Computed values

TiTaSi2 (space group P-6m2), neutral Si vacancy, 36-atom cell by r²SCAN+D3(BJ) => average DOS within approximately ±0.4 eV of the Fermi level 0.535 states/eV per atom
CoNiTiSnO6 (space group R3) by PBEsol => largest local spin magnetic moment μ_spin 2.545 μ_B, excess enthalpy over a mechanical mixture of R3 Ni2TiSnO6 and R3 Co2TiSnO6 8.042 meV/atom
NiSi2 (space group Fm-3m), Ni_Si (q = 0), supercell of 24 atoms, under nickel-rich conditions by rSCAN (remark: doubtful: it includes the strain energy of another functional's geometry) => formation energy -0.90 eV
MnPO4 (space group Cmcm) by PBE => average DOS within approximately ±0.4 eV of the Fermi level 0.134 states/eV per atom, spin polarization near E_F 99.90 %, largest local spin magnetic moment μ_spin 3.673 μ_B
CaHgGeSe3 (space group P-6), Al_Ge, on 1 of 6 sublattice sites by PBE => substitutional energy -1.19 eV
TiCoCu2 (space group Pmmm) by PBE => average DOS within approximately ±0.2 eV of the Fermi level 0.617 states/eV per atom, Fermi-surface average of v_F 3.176 10⁵ m/s, spin polarization near E_F -19.23 %, largest local spin magnetic moment μ_spin 0.618 μ_B
NaLi6Sc (10-10) (space group R-3m), 7.2-Å-thick slab by RPBE => E_vac − E_F 2.05 eV
t-Se, Br_Se, on 1 of 27 sublattice sites by r²SCAN+D3(BJ) => lattice constant a 4.272 Å, c lattice constant 5.116 Å, average distance from the dopant site to its 2 nearest neighbors 2.638 Å, atomic volume change ΔΩ/Ω_0 -0.031 %
LiNbO3-type LiTaO3 by PBEsol => lattice constant a 5.144 Å, c lattice constant 13.78 Å [experiment: a = 5.152, c = 13.778 Å (stoichiometric composition)]
HfSnS2Se2 (space group Pm) by PBE+D3(BJ) => volume 23.9 Å3/atom
GaP (space group I-4m2), P_i (q = 0), P-rich chemical potentials, 32 atoms per supercell, biaxial ε_∥ = +1.2% in (001) by PBE+D3 (remark: doubtful: it includes the strain energy of another functional's geometry) => formation energy 3.64 eV
WMo2ReS8 (space group Pmm2), Bi_Mo (site 2 of 2), on 1 of 4 sublattice sites by PBE+D3(BJ) => average DOS within approximately ±0.4 eV of the Fermi level 0.413 states/eV per atom
Ti4Si3Ge (space group Fmmm), As substituting for Si (next to 2 Ge, 2 Si and 8 Ti), 16.7% As by PBE => average DOS within approximately ±0.4 eV of the Fermi level 0.632 states/eV per atom
TaMo3S8 (space group P-6m2) by PBE+D3(BJ) => average DOS within approximately ±0.4 eV of the Fermi level 0.173 states/eV per atom
2H-SnS2 (space group P-3m1), neutral Li interstitial, 27-atom cell by LDA => calculated maximum gap around the Fermi energy 1.359 eV, calculated energy separation between the highest filled and lowest empty states 0.000 eV [experiment: undoped SnS2 (hexagonal, P-3m1): band gap 2.3 eV]
Pb2ZrTiO6 (space group I4/m) by r2SCAN => formation energy -2.61 eV/atom
alpha-cristobalite SiO2 (space group P41212), Bi substituting for Si, 1 in 8 by revPBE+D3(BJ) => total spin moment m_s of the cell 1 μ_B, largest local spin magnetic moment μ_spin 0.242 μ_B
CdZnSeTe (space group P3m1), Va_Cd (q = 0), supercell size: 36 atoms by PBE => calculated maximum gap around the Fermi energy 0.839 eV, calculated energy separation between the highest filled and lowest empty states 0.000 eV
BAs (space group P63/mmc) by r²SCAN+rVV10 => volume 18.4 Å3/atom [experiment: BAs (F-43m): volume 13.63 Å³/atom (diffraction)]
CuRu3 (space group Pm-3m) by PBEsol => volume 13.0 Å3/atom
β-BaZn2P2 by PBEsol => lattice constant a 3.970 Å, c lattice constant 13.02 Å, mass density 5.340 g/cm^3, mean distance to the closest neighbouring atom 2.633 Å, shortest interatomic distance 2.456 Å [experiment: a = 4.019, c = 13.228 Å (diffraction)]
cubic Laves phase HfZn2, vanadium incorporated on the Hf sublattice, on 1 of 8 sublattice sites by PBEsol (remark: doubtful) => average DOS within approximately ±0.4 eV of the Fermi level 0.746 states/eV per atom, spin polarization near E_F -12.31 %, total spin moment m_s of the cell 3.939 μ_B, largest local spin magnetic moment μ_spin 2.259 μ_B
Ni (110), 7.3-Å-thick slab by PBEsol => surface energy σ 2.72 J/m² [experiment: Ni (Fm-3m): mean surface energy 2.28 J/m²]
MoGeSi (space group I4mm) by PET-OMat-S (machine-learned potential) => elastic constant C44 147.2 GPa